Calculated properties

## Se1 Te1 Zn2 [R3m], (0001)-plane biaxial strain: +1%
PBEsol results
volume: 25 Å³ per atom

## alpha-CTa2 [P-3m1]
PBEsol results
volume: 14 Å³ per atom
observed: volume 13.77 Å³/atom (293 K, diffraction)

## Ga6N5P [P3m1]
r²SCAN results
volume: 13 Å³ per atom

## As5 Ga7 P1 Sb1 [R3m]
GFN1-xTB (tight binding) results
volume: 25 Å³ per atom

## W2ZrN3 [P3m1]
PET-OMAD-S (machine-learned potential) results
volume: 13 Å³ per atom

## Ge1 O4 Ti1 [Cmmm], (100)-plane biaxial strain: +1%
PW91 results
volume: 10 Å³ per atom

## Ga4 Se3 Te3 [P2/m]
PBE+D3(BJ) results
volume: 23 Å³ per atom

## Ba2 Fe1 O6 Te1 [Fm-3m]
PBEsol results
volume: 14 Å³ per atom